Calculated properties

Calculations on Nb2IrCo5 (Amm2) with PET-OMat-S (machine-learned potential) yield a mean atomic volume of 12.7 Å3/atom.
Calculations on LuKCs₂Cl₆ (Fm3̄m, No. 225) with r²SCAN yield a mean atomic volume of 34.1 Å3/atom.
With PBEsol, we obtain for AgPtMg₂ (P4/mmm, No. 123) a mean atomic volume of 16.4 Å3/atom.
With r²SCAN+SOC, we obtain for V₅HfC₃N₃ (P3m1, No. 156) a mean atomic volume of 9.3 Å3/atom.
With PBEsol, we obtain for CdMg₃SSeTe₂ (Cm, No. 8) (at 4 gigapascals) a mean atomic volume of 26.7 Å3/atom.
Calculations on NiRbPF₆ (P3, No. 143) with CHGNet 0.3.0 (machine-learned potential) yield a mean atomic volume of 18.2 Å3/atom.
With MACE-MPA-0 (machine-learned potential), we obtain for Hf₂Ge (I4/mcm, No. 140) a mean atomic volume of 19.4 Å3/atom.
Calculations on stannane (C2/c, No. 15) (at 1 gigapascals) with optPBE-vdW yield a mean atomic volume of 14.1 Å3/atom.
With N12, we obtain for Al₂Ru (I4/mmm, No. 139) (uniaxial strain ε = +2.25% along [001]) a mean atomic volume of 13.8 Å3/atom.
Calculations on GaInB₂As₃Sb (Cm, No. 8) with HSE06 yield a mean atomic volume of 20.1 Å3/atom.
With r²SCAN, we obtain for BaAu2TiTe4 (I222) a mean atomic volume of 34.0 Å3/atom.
With HSE06+D3(BJ), we obtain for gold(I) iodide (Cmme, No. 67) a mean atomic volume of 31.1 Å3/atom. Experiment gives AuI (P42/ncm) a volume of 32.48 Å³/atom (diffraction).
With r²SCAN, we obtain for zirconium nitride (P6̄2m, No. 189) a mean atomic volume of 13.2 Å3/atom. When ZrN (Fm-3m) is measured, the volume is 11.99 Å³/atom (diffraction).
Calculations on TiHf₂SiC₄ (P3m1, No. 156) (at 2 gigapascals) with LDA yield a mean atomic volume of 13.2 Å3/atom.
With r²SCAN+SOC, we obtain for Li₂CsF₃ (Immm, No. 71) a mean atomic volume of 13.4 Å3/atom.
With PET-MAD-S 1.6 (machine-learned potential), we obtain for CdAl (P6̄m2, No. 187) ((3,3) superlattice) a mean atomic volume of 19.3 Å3/atom.
Calculations on Ta3Mo2 (R-3m) with HSE06 yield a mean atomic volume of 16.9 Å3/atom.
With PBEsol, we obtain for In₄N₃P (P3m1, No. 156) a mean atomic volume of 17.6 Å3/atom.
Calculations on CdBa₂F₆ (Immm, No. 71) with r²SCAN yield a mean atomic volume of 17.3 Å3/atom.
With PBEsol, we obtain for Zn₃Cd₃S₂Te₄ (Cm, No. 8) a mean atomic volume of 27.7 Å3/atom.
With PET-OMat-S (machine-learned potential), we obtain for Ni₃Ba (R3̄m, No. 166) a mean atomic volume of 19.6 Å3/atom.
With r²SCAN+SOC, we obtain for niobium diphosphide (C2/m, No. 12) a mean atomic volume of 16.1 Å3/atom.
With PBEsol, we obtain for PtRu (R3̄m, No. 166) a mean atomic volume of 14.2 Å3/atom.
With r²SCAN, we obtain for PdMoTi₄ (P4/mmm, No. 123) a mean atomic volume of 16.0 Å3/atom.